Relaxed structures from a DFT study of Fe on Be's site in BeO (P63mc)

They can include metastable forms and reference structures, such as a clean host or a free molecule. Learned potentials proposed many of the starting structures, and made any amorphous part.

A periodic cell (Be51FeO52, charge +3, net moment 5 μB), relaxed in DD-RSH-CAM with forces of up to 0.10 eV/Å left:
104
Lattice="6.7271 6.991 0 -2.6908 9.3213 0 4.0363 2.3303 8.741" pbc="T T T"
Be 1.391 3.969 0.011
Be 5.331 6.133 0.008
Be -1.306 8.457 0.016
Be 1.34 8.54 0.003
Be 3.94 8.553 0.022
Be 0.103 10.863 0.012
Be 5.331 10.963 0.003
O 0.011 6.227 1.628
O 2.684 6.226 1.645
O 5.377 6.23 1.646
O 1.343 8.551 1.648
O -0.003 10.862 1.647
O 2.703 10.87 1.645
O 4.032 13.223 1.622
O 1.332 3.888 1.652
O 4.03 3.88 1.733
O -1.347 8.543 1.651
O 4.034 8.55 1.657
O 5.379 10.898 1.662
O 6.725 8.552 1.811
Be 5.389 12.465 2.043
Be 2.636 3.072 2.145
Be 4.024 5.498 2.141
Be 2.74 12.4 2.125
Be 1.345 5.455 2.179
Be 0.014 7.774 2.178
Be 2.673 7.776 2.189
Be 1.358 10.089 2.187
Be 4.035 10.097 2.182
Be 6.716 10.157 2.243
Be 4.031 14.771 2.175
Be 5.333 7.755 2.252
Be -1.3 10.06 2.251
O 5.384 12.68 3.747
O 2.676 3.1 3.821
Be 4.024 3.881 3.76
O 1.349 5.436 3.834
O 4.035 5.441 3.82
O 0.002 7.766 3.837
O 2.681 7.764 3.837
O 1.353 10.101 3.833
O 4.045 10.094 3.843
O 2.695 12.428 3.819
O 4.029 14.768 3.83
O 8.09 7.749 3.861
O 5.369 7.763 3.867
O 6.72 10.107 3.865
Be 1.347 3.901 4.382
Be 2.685 6.218 4.357
Be 5.382 6.219 4.374
Be 4.002 8.499 4.384
Be 6.755 8.493 4.388
Be 1.349 8.558 4.372
Be 0.013 10.858 4.372
Be 2.681 10.862 4.366
Be 3.94 13.275 4.398
Be 6.839 13.265 4.416
Be 5.389 15.526 4.39
Be 5.375 10.506 4.513
O 2.686 6.229 6.004
O 5.39 6.22 6.012
O 4.033 8.541 6.021
O 6.731 8.546 6.026
O 9.406 8.53 6.012
O 1.336 8.553 6.02
O 2.697 10.861 6.005
O 5.376 10.861 6.018
O 8.06 10.877 6.015
O 4.049 13.198 6.003
O 6.744 13.203 6.021
O 5.374 15.519 6.03
O 4.035 3.882 6.344
Be 4.034 5.622 6.548
Be 2.669 7.793 6.55
Be 9.261 10.004 6.548
Be 1.336 10.094 6.55
Be 8.059 7.735 6.558
Be 5.392 7.786 6.554
Be 4.021 10.067 6.575
Be 6.726 10.09 6.579
Be 2.843 12.33 6.55
Be 5.417 12.433 6.552
Be 8.082 12.432 6.562
Be 4.041 14.761 6.566
Be 6.726 14.765 6.564
O 6.716 5.421 8.226
O 4.034 5.638 8.167
O 8.049 7.723 8.219
O 2.669 7.807 8.203
O 5.402 7.793 8.198
O 9.24 9.999 8.165
O 4.048 10.074 8.201
O 6.698 10.101 8.206
O 2.865 12.328 8.162
O 5.427 12.424 8.194
O 8.094 12.427 8.211
O 6.719 14.761 8.217
O 8.063 17.114 8.203
Fe 4.033 3.882 8.714
Be 4.053 8.547 8.722
Be 6.721 8.556 8.74
Be 6.744 13.205 8.734
Be 5.374 15.516 8.737
Be 8.055 15.56 8.714

A periodic cell (Be51FeO52, charge -4), relaxed in DD-RSH-CAM with forces of up to 0.11 eV/Å left:
104
Lattice="6.7271 6.991 0 -2.6908 9.3213 0 4.0363 2.3303 8.741" pbc="T T T"
Be 4.185 8.588 0.032
Fe 0.017 1.773 0.109
Be 1.184 3.505 0.1
Be 5.517 10.415 0.118
Be -0.562 11.099 0.183
O 4.034 3.868 1.664
O -0.002 6.234 1.663
O 2.697 6.241 1.669
O 5.349 6.184 1.663
O -1.325 8.515 1.66
O 4.014 8.544 1.714
O 1.343 8.553 1.659
Be 6.707 9.921 1.734
O -0.004 10.867 1.743
O 2.688 10.879 1.663
O 4.02 13.233 1.66
O 1.394 3.976 1.753
O 5.309 10.965 1.76
O 6.718 8.323 2.034
Be 2.648 3.121 2.216
Be 4.016 5.423 2.17
Be 1.333 5.454 2.182
Be 0.007 7.762 2.168
Be 2.685 7.786 2.177
Be 1.343 10.11 2.157
Be 4.058 10.119 2.211
Be 2.695 12.426 2.171
Be 5.381 12.444 2.189
Be 4.033 14.77 2.168
Be 5.347 7.734 2.256
Be -1.334 10.051 2.278
O 4.025 5.427 3.825
O 1.327 5.459 3.84
O 0.006 7.769 3.841
O 2.671 7.784 3.83
O 1.359 10.096 3.84
O 2.698 12.426 3.831
O 4.049 14.763 3.821
O 2.693 3.099 3.866
O 5.321 7.746 3.908
O 8.121 7.728 3.932
O 4.032 10.095 3.867
O 5.386 12.454 3.864
O 6.725 10.096 3.997
Be 2.654 6.232 4.337
Be 1.309 3.878 4.373
Be 4.03 3.873 4.369
Be 5.394 6.219 4.36
Be 4.023 8.543 4.404
Be 1.343 8.55 4.378
Be 6.724 8.563 4.368
Be 0.014 10.865 4.393
Be 2.7 10.863 4.371
Be 5.414 10.864 4.385
Be 4.049 13.207 4.378
Be 6.727 13.209 4.385
Be 5.396 15.525 4.402
O 5.448 6.224 5.937
O 2.64 6.257 5.915
O 4.045 3.88 5.98
O 6.751 8.538 6.049
O 9.432 8.53 6.014
O 1.332 8.557 6.011
O 4.037 8.55 6.021
O 2.689 10.85 5.991
O 5.374 10.879 6.044
O 8.088 10.903 6.022
O 4.051 13.209 5.998
O 6.731 13.222 6.015
O 5.4 15.521 6.031
Be 4.038 5.521 6.398
Be 2.685 3.104 6.566
Be 2.703 7.777 6.61
Be 5.394 7.767 6.611
Be 8.072 7.762 6.575
Be 1.348 10.099 6.569
Be 4.049 10.098 6.582
Be 6.748 10.107 6.584
Be 2.721 12.411 6.553
Be 5.395 12.426 6.619
Be 8.091 12.448 6.56
Be 4.038 14.75 6.575
Be 6.737 14.756 6.575
O 4.008 5.854 7.824
O 9.276 9.956 8.114
O 2.845 12.258 8.081
O 6.762 5.456 8.169
O 8.065 7.727 8.214
O 5.408 7.914 8.182
O 2.673 7.961 8.167
O 4.074 10.107 8.21
O 6.758 10.112 8.223
O 5.533 12.377 8.174
O 8.085 12.45 8.175
O 6.738 14.767 8.211
O 8.053 17.107 8.207
Be 4.048 8.544 8.7
Be 9.397 8.539 8.726
Be 6.711 8.569 8.724
Be 2.727 10.867 8.716
Be 5.423 10.909 8.706
Be 6.75 13.184 8.717
Be 5.354 15.508 8.733
Be 8.095 15.551 8.728

A periodic cell (Be51FeO52, charge -4), relaxed in DD-RSH-CAM with forces of up to 0.16 eV/Å left:
104
Lattice="6.7271 6.991 0 -2.6908 9.3213 0 4.0363 2.3303 8.741" pbc="T T T"
Fe -0.003 1.681 0.045
Be 4.25 8.616 0.046
Be 1.181 3.498 0.071
Be 5.515 10.405 0.093
Be -0.554 11.09 0.168
O 4.027 3.868 1.666
O 1.381 3.957 1.736
O -0.001 6.231 1.665
O 2.7 6.239 1.674
O 5.356 6.19 1.665
O -1.332 8.52 1.66
O 4.019 8.548 1.722
O 1.344 8.555 1.66
Be 6.714 9.91 1.699
O -0.01 10.869 1.733
O 2.691 10.881 1.664
O 5.328 10.946 1.737
O 4.018 13.228 1.662
O 6.722 8.366 2.097
Be 2.646 3.119 2.218
Be 1.332 5.444 2.176
Be 4.018 5.426 2.175
Be 0.008 7.762 2.167
Be 2.687 7.787 2.179
Be 1.344 10.11 2.155
Be 4.065 10.118 2.211
Be 2.69 12.428 2.174
Be 5.385 12.432 2.179
Be 4.033 14.765 2.173
Be 5.349 7.746 2.27
Be -1.334 10.059 2.287
O 4.025 5.424 3.83
O 1.328 5.454 3.837
O 0.007 7.763 3.839
O 2.669 7.782 3.833
O 1.362 10.096 3.836
O 2.692 12.427 3.837
O 4.049 14.762 3.824
O 2.694 3.1 3.87
O 5.314 7.738 3.917
O 8.132 7.721 3.934
O 4.034 10.096 3.867
O 5.382 12.45 3.858
O 6.724 10.107 4.017
Be 2.654 6.229 4.338
Be 1.308 3.879 4.381
Be 4.028 3.88 4.384
Be 5.391 6.216 4.368
Be 1.343 8.548 4.375
Be 4.022 8.539 4.408
Be 6.726 8.568 4.356
Be 0.016 10.86 4.391
Be 2.701 10.861 4.371
Be 5.413 10.864 4.391
Be 4.049 13.205 4.374
Be 6.725 13.204 4.379
Be 5.4 15.523 4.402
O 5.449 6.22 5.944
O 2.636 6.255 5.916
O 4.045 3.89 6.013
O 4.038 8.548 6.025
O 6.754 8.537 6.05
O 9.432 8.523 6.008
O 1.326 8.556 6.006
O 2.688 10.846 5.991
O 5.372 10.879 6.048
O 8.089 10.9 6.026
O 4.05 13.205 5.997
O 6.727 13.218 6.01
O 5.397 15.513 6.03
Be 4.035 5.556 6.431
Be 2.729 12.4 6.545
Be 2.674 3.088 6.552
Be 2.704 7.779 6.62
Be 5.396 7.769 6.622
Be 8.069 7.755 6.57
Be 1.346 10.094 6.568
Be 4.052 10.092 6.584
Be 6.748 10.106 6.592
Be 5.395 12.423 6.618
Be 8.086 12.448 6.554
Be 4.038 14.747 6.569
Be 6.735 14.754 6.574
O 4.006 5.997 7.839
O 9.265 9.917 8.096
O 2.85 12.241 8.079
O 6.754 5.455 8.167
O 8.06 7.719 8.213
O 5.423 7.943 8.187
O 2.661 7.999 8.168
O 4.078 10.113 8.21
O 6.764 10.121 8.226
O 5.526 12.385 8.176
O 8.08 12.469 8.163
O 6.73 14.769 8.211
O 8.045 17.109 8.208
Be 4.049 8.549 8.7
Be 9.385 8.514 8.724
Be 6.718 8.586 8.727
Be 2.731 10.845 8.716
Be 5.433 10.91 8.705
Be 6.748 13.189 8.714
Be 5.349 15.506 8.734
Be 8.087 15.557 8.729

A periodic cell (Be51FeO52, charge +3, net moment 5 μB), relaxed in HSE06 with forces of up to 0.16 eV/Å left:
104
Lattice="6.7271 6.991 0 -2.6908 9.3213 0 4.0363 2.3303 8.741" pbc="T T T"
Be 1.415 3.975 0.03
Be 5.332 6.113 0.029
Be 2.685 6.227 0.002
Be -1.311 8.439 0.034
Be 1.336 8.539 0.007
Be 3.924 8.565 0.041
Be 0.114 10.879 0.032
Be 5.316 10.972 0.025
Be 1.34 13.187 0.005
O 0.009 6.216 1.638
O 6.723 8.553 1.558
O 4.029 13.218 1.632
O 1.347 3.896 1.658
O 4.031 3.881 1.709
O 2.688 6.226 1.651
O 5.375 6.211 1.655
O -1.347 8.529 1.656
O 1.339 8.548 1.654
O 4.024 8.556 1.665
O 0.011 10.871 1.655
O 2.698 10.873 1.651
O 5.372 10.902 1.665
Be 2.723 12.408 2.14
Be 5.382 12.464 2.087
Be 2.658 3.085 2.161
Be 1.35 5.456 2.189
Be 4.021 5.475 2.156
Be 5.327 7.745 2.185
Be 0.01 7.762 2.18
Be 2.671 7.774 2.193
Be -1.292 10.058 2.182
Be 1.359 10.089 2.193
Be 4.028 10.105 2.186
Be 6.723 10.165 2.175
Be 4.032 14.759 2.184
O 2.682 3.1 3.836
O 1.349 5.436 3.841
O 4.034 5.441 3.837
O -0.01 7.757 3.833
O 2.684 7.763 3.84
O 5.388 7.77 3.816
O 8.073 7.762 3.81
O 1.347 10.092 3.838
O 4.04 10.107 3.839
O 6.724 10.095 3.816
O 2.692 12.425 3.836
O 5.383 12.632 3.777
O 4.031 14.76 3.833
Be 4.028 3.883 3.898
Be 1.349 3.895 4.375
Be 2.685 6.216 4.373
Be 5.382 6.22 4.37
Be 4.018 8.507 4.373
Be 6.748 8.504 4.37
Be 1.357 8.55 4.383
Be 0.004 10.857 4.366
Be 2.676 10.863 4.379
Be 6.817 13.237 4.421
Be 3.961 13.252 4.408
Be 5.381 15.531 4.376
Be 5.384 10.58 4.468
O 2.69 6.221 6.017
O 5.389 6.221 6.011
O 4.039 8.541 6.011
O 6.733 8.548 6.009
O 9.407 8.535 6.011
O 1.337 8.551 6.021
O 2.69 10.869 6.016
O 5.382 10.871 6.003
O 8.065 10.876 6.014
O 4.039 13.202 6.02
O 6.743 13.205 6.027
O 5.376 15.527 6.017
Be 4.038 5.574 6.55
Be 9.302 10.028 6.546
O 4.034 3.884 6.561
Be 8.06 7.742 6.556
Be 2.677 7.789 6.551
Be 5.394 7.786 6.552
Be 1.334 10.096 6.551
Be 4.024 10.074 6.566
Be 6.729 10.091 6.571
Be 2.799 12.358 6.561
Be 5.41 12.435 6.556
Be 8.081 12.431 6.565
Be 4.042 14.765 6.562
Be 6.724 14.765 6.563
O 6.717 5.422 8.222
O 4.038 5.681 8.219
O 8.045 7.726 8.215
O 2.67 7.811 8.203
O 5.4 7.796 8.197
O 9.203 9.979 8.216
O 4.05 10.073 8.197
O 6.695 10.101 8.204
O 2.896 12.309 8.22
O 5.428 12.423 8.198
O 8.098 12.425 8.216
O 6.72 14.76 8.216
O 8.061 17.114 8.205
Fe 4.033 3.881 8.463
Be 4.052 8.545 8.728
Be 6.745 13.208 8.739
Be 8.053 15.556 8.72

A periodic cell (Be51FeO52, charge +2, net moment 4 μB), relaxed in HSE06 with forces of up to 0.14 eV/Å left:
104
Lattice="6.7271 6.991 0 -2.6908 9.3213 0 4.0363 2.3303 8.741" pbc="T T T"
Be 1.415 3.974 0.031
Be 5.334 6.111 0.031
Be 0.008 6.211 0.005
Be 2.684 6.229 0.001
Be -1.308 8.436 0.036
Be 1.334 8.537 0.006
Be 3.92 8.565 0.037
Be 0.116 10.878 0.031
Be 5.314 10.972 0.037
Be 1.343 13.185 0.003
O 6.725 8.546 1.551
O 2.697 10.872 1.649
O 4.037 13.21 1.649
O 1.352 3.895 1.655
O 4.033 3.879 1.699
O 0.003 6.211 1.654
O 2.689 6.224 1.651
O 5.376 6.205 1.655
O -1.344 8.528 1.658
O 1.339 8.546 1.654
O 4.021 8.55 1.659
O 0.011 10.872 1.655
O 5.372 10.888 1.659
Be 2.663 3.089 2.166
Be 1.345 5.458 2.198
Be 4.021 5.469 2.162
Be 5.323 7.741 2.188
Be 0.011 7.755 2.202
Be 2.671 7.773 2.201
Be -1.291 10.056 2.188
Be 1.362 10.087 2.196
Be 4.031 10.101 2.203
Be 6.72 10.169 2.189
Be 2.728 12.407 2.153
Be 5.385 12.446 2.199
Be 4.037 14.749 2.201
O 2.69 3.105 3.838
O 1.345 5.438 3.838
O 4.035 5.439 3.838
O 0 7.768 3.841
O 2.689 7.766 3.84
O 5.388 7.769 3.811
O 8.068 7.769 3.811
O 1.345 10.097 3.837
O 4.034 10.098 3.839
O 6.728 10.093 3.811
O 2.694 12.426 3.836
O 5.381 12.432 3.839
O 4.035 14.757 3.837
Be 4.039 3.883 3.925
Be 1.333 3.896 4.362
Be 2.673 6.223 4.368
Be 5.398 6.219 4.363
Be 1.342 8.542 4.374
Be 4.033 8.545 4.367
Be 6.728 8.546 4.363
Be 0.002 10.857 4.362
Be 2.688 10.857 4.367
Be 5.375 10.878 4.367
Be 4.05 13.212 4.368
Be 6.726 13.211 4.373
Be 5.383 15.529 4.368
O 2.688 6.222 6.016
O 5.388 6.22 6.012
O 4.039 8.539 6.015
O 6.731 8.548 6.012
O 9.407 8.537 6.011
O 1.339 8.553 6.023
O 2.69 10.869 6.015
O 5.378 10.876 6.015
O 8.063 10.878 6.009
O 4.042 13.204 6.018
O 6.736 13.208 6.023
O 5.376 15.53 6.019
Be 4.036 5.575 6.544
Be 8.054 7.745 6.55
Be 2.68 7.793 6.549
Be 5.391 7.789 6.547
Be 9.297 10.031 6.541
Be 1.34 10.094 6.549
Be 4.048 10.08 6.547
Be 6.704 10.098 6.547
Be 2.806 12.36 6.545
Be 5.409 12.425 6.549
Be 8.07 12.436 6.55
Be 4.043 14.757 6.55
O 4.033 3.885 6.555
Be 6.727 14.76 6.553
O 6.717 5.421 8.22
O 4.038 5.678 8.217
O 8.045 7.726 8.214
O 2.67 7.809 8.204
O 5.399 7.796 8.201
O 9.204 9.977 8.215
O 4.049 10.069 8.202
O 6.693 10.1 8.201
O 2.897 12.308 8.218
O 5.428 12.423 8.204
O 8.096 12.424 8.211
O 6.723 14.76 8.217
O 8.063 17.11 8.211
Fe 4.033 3.879 8.46
Be 6.745 13.207 8.739
Be 8.061 15.548 8.74

A periodic cell (Be51FeO52, charge +2, net moment 4 μB), relaxed in DD-RSH-CAM with forces of up to 0.24 eV/Å left:
104
Lattice="6.7271 6.991 0 -2.6908 9.3213 0 4.0363 2.3303 8.741" pbc="T T T"
Be 1.391 3.968 0.01
Be 5.333 6.129 0.01
Be 0.005 6.215 0.002
Be -1.301 8.455 0.018
Be 1.338 8.536 0.002
Be 3.936 8.553 0.018
Be 0.101 10.863 0.011
Be 5.33 10.967 0.019
O 1.336 3.885 1.645
O 0.002 6.215 1.65
O 2.686 6.225 1.643
O 5.382 6.223 1.645
O 1.342 8.546 1.65
O -0.006 10.862 1.645
O 2.699 10.867 1.642
O 4.042 13.21 1.642
O 4.032 3.88 1.723
O -1.349 8.544 1.652
O 4.036 8.544 1.652
O 5.382 10.879 1.653
O 6.726 8.544 1.808
Be 2.64 3.075 2.146
Be 4.026 5.495 2.144
Be 2.747 12.396 2.138
Be 1.34 5.454 2.188
Be 0.007 7.762 2.196
Be 2.676 7.776 2.193
Be 1.355 10.085 2.189
Be 4.037 10.095 2.195
Be 5.391 12.44 2.193
Be 4.04 14.754 2.192
Be 5.338 7.753 2.256
Be -1.308 10.061 2.257
Be 6.716 10.15 2.254
O 2.684 3.101 3.819
Be 4.036 3.88 3.777
O 1.347 5.439 3.83
O 4.035 5.44 3.818
O -0.001 7.767 3.839
O 2.688 7.77 3.834
O 1.347 10.099 3.832
O 4.038 10.096 3.835
O 2.696 12.424 3.816
O 5.381 12.432 3.835
O 4.035 14.76 3.834
O 5.372 7.761 3.862
O 8.082 7.759 3.864
O 6.726 10.112 3.859
Be 1.334 3.902 4.367
Be 2.673 6.226 4.354
Be 5.396 6.213 4.368
Be 1.34 8.542 4.368
Be 4.027 8.545 4.379
Be 6.728 8.547 4.384
Be 0.008 10.856 4.369
Be 2.691 10.856 4.354
Be 5.372 10.883 4.378
Be 4.051 13.214 4.354
Be 6.727 13.21 4.368
Be 5.386 15.523 4.382
O 2.687 6.236 6.003
O 5.391 6.223 6.012
O 4.035 8.542 6.025
O 6.73 8.548 6.03
O 9.404 8.532 6.014
O 1.335 8.556 6.023
O 2.697 10.861 6.004
O 5.373 10.877 6.024
O 8.059 10.88 6.01
O 4.055 13.201 6.007
O 6.741 13.206 6.023
O 5.374 15.52 6.031
O 4.035 3.886 6.338
Be 4.034 5.635 6.547
Be 2.673 7.803 6.549
Be 5.392 7.793 6.55
Be 9.246 10.003 6.548
Be 1.34 10.094 6.549
Be 6.697 10.101 6.549
Be 2.86 12.329 6.541
Be 5.42 12.426 6.547
Be 8.075 12.439 6.549
Be 8.051 7.734 6.552
Be 4.049 10.074 6.55
Be 4.042 14.752 6.553
Be 6.727 14.757 6.556
O 6.718 5.421 8.223
O 4.035 5.637 8.163
O 8.048 7.725 8.219
O 2.669 7.806 8.204
O 5.397 7.793 8.204
O 9.241 9.997 8.162
O 4.049 10.071 8.204
O 6.697 10.102 8.203
O 2.862 12.326 8.158
O 5.425 12.425 8.203
O 8.094 12.428 8.207
O 6.724 14.76 8.221
O 8.065 17.111 8.207
Fe 4.034 3.882 8.706
Be 6.716 8.559 8.737
Be 6.744 13.204 8.736
Be 5.378 15.515 8.738
Be 8.065 15.551 8.736

A periodic cell (Be51FeO52, charge -3, atomic moments summing to 1.1 μB), relaxed in r2SCAN with forces of up to 0.20 eV/Å left:
104
Lattice="6.7271 6.991 0 -2.6908 9.3213 0 4.0363 2.3303 8.741" pbc="T T T"
Be 4.171 8.58 0.025
Fe 0.029 1.854 0.1
Be 1.278 3.672 0.053
Be 5.444 10.522 0.108
Be -0.502 11.079 0.143
O 4.037 3.873 1.662
O 1.395 3.962 1.738
O 0 6.226 1.662
O 2.701 6.235 1.666
O 5.361 6.199 1.661
O -1.331 8.529 1.655
O 4.023 8.547 1.696
O 1.342 8.55 1.655
O -0.007 10.879 1.722
O 2.691 10.878 1.661
O 5.329 10.942 1.728
O 4.023 13.225 1.663
Be 6.732 10.02 1.892
O 6.718 8.412 1.986
Be 2.675 3.119 2.222
Be 4.026 5.429 2.177
Be 1.343 5.461 2.191
Be 0.006 7.766 2.172
Be 2.686 7.784 2.175
Be 5.356 7.752 2.238
Be 1.34 10.106 2.156
Be 4.044 10.107 2.211
Be 2.693 12.426 2.179
Be 5.38 12.448 2.188
Be 4.036 14.772 2.172
Be -1.34 10.073 2.251
O 4.031 5.431 3.833
O 1.333 5.457 3.84
O 0.004 7.768 3.836
O 2.678 7.78 3.83
O 1.354 10.094 3.832
O 2.696 12.425 3.837
O 4.046 14.763 3.822
O 2.697 3.104 3.866
O 5.335 7.749 3.895
O 8.108 7.737 3.909
O 4.036 10.092 3.858
O 6.727 10.107 3.918
O 5.382 12.443 3.851
Be 2.665 6.23 4.347
Be 1.317 3.882 4.37
Be 4.035 3.876 4.379
Be 5.394 6.218 4.365
Be 1.344 8.547 4.377
Be 4.026 8.538 4.404
Be 6.724 8.561 4.356
Be 0.011 10.864 4.387
Be 2.696 10.861 4.369
Be 5.407 10.867 4.379
Be 4.046 13.207 4.374
Be 6.723 13.208 4.381
Be 5.393 15.528 4.394
O 2.65 6.242 5.941
O 4.043 3.884 6.008
O 5.432 6.217 5.96
O 1.336 8.547 6.016
O 4.039 8.534 6.033
O 6.742 8.541 6.036
O 9.432 8.526 6.011
O 2.69 10.842 5.99
O 5.373 10.873 6.033
O 8.076 10.893 6.015
O 4.048 13.207 5.997
O 6.724 13.216 6.012
O 5.397 15.523 6.025
Be 4.033 5.502 6.438
Be 2.679 3.095 6.567
Be 2.692 7.764 6.611
Be 5.399 7.756 6.601
Be 8.074 7.762 6.569
Be 1.349 10.093 6.569
Be 4.047 10.086 6.58
Be 6.738 10.103 6.588
Be 2.719 12.401 6.553
Be 5.382 12.424 6.615
Be 8.075 12.441 6.555
Be 4.045 14.747 6.562
Be 6.733 14.752 6.572
O 4.009 5.826 7.908
O 9.272 9.953 8.12
O 2.844 12.246 8.089
O 6.773 5.461 8.168
O 8.068 7.724 8.213
O 5.416 7.82 8.216
O 2.668 7.891 8.194
O 4.07 10.07 8.212
O 6.732 10.095 8.22
O 5.485 12.387 8.186
O 8.058 12.445 8.176
O 6.737 14.76 8.212
O 8.059 17.09 8.209
Be 4.044 8.515 8.717
Be 9.402 8.532 8.727
Be 6.723 8.555 8.73
Be 2.724 10.845 8.72
Be 5.405 10.9 8.712
Be 6.72 13.186 8.721
Be 5.376 15.511 8.735
Be 8.09 15.535 8.736
